DFT (r2SCAN) predicts that chalcopyrite AgGaS2 has a volume per atom of 21.5 Å³ per atom. As measured, it has a volume of 21.15 Å³/atom (diffraction).

MACE-MPA-0 (machine-learned potential) gives Ti3VFe4 (P4/mmm) an elastic tensor component C44 of 87.61 GPa, a Voigt-Reuss-Hill Poisson ratio ν_VRH of 0.273, a longitudinal sound velocity v_l (polycrystalline) of 6.573 km/s, a polycrystalline shear wave velocity of 3.672 km/s and a θ_D from elastic constants of 521.8 K.

DFT (r2SCAN) predicts that the Y_Nb defect in CuAu-type NbIr (sublattice concentration 1/16) has an a-axis lattice constant of 2.886 Å, a unit-cell parameter c of 3.861 Å, a mean dopant–neighbour distance over the 12 closest atoms of 2.928 Å and a relative change in volume per atom of 1.501 %.

optPBE-vdW predicts that the Mg2Ir2Al (100) surface (Immm) (7.8 Å thick film) has a work function of 4.43 eV.

DFT (PBEsol) predicts that Cu2GeSe3 (Cc) has a volume per atom of 21.1 Å³ per atom. Experiment gives it a volume of 21.48 Å³/atom (293 K, diffraction).

r2SCAN+D3(BJ) gives a two-dimensional (2D) nanosheet of AsSe2 (C2/m) (3-layer stack) an energy of cleavage of 0.40 J m⁻².

r2SCAN+rVV10 gives a two-dimensional (2D) nanosheet of La2SeF2Cl2 (R-3m) (2-layer stack) a VBM depth below vacuum of 7.01 eV.

hybrid DFT (HSE06) gives the NbMo (311) surface (Fd-3m) (7.7 Å thick film) a N(E) within ~0.2 eV of E_F of 0.760 states/eV per atom.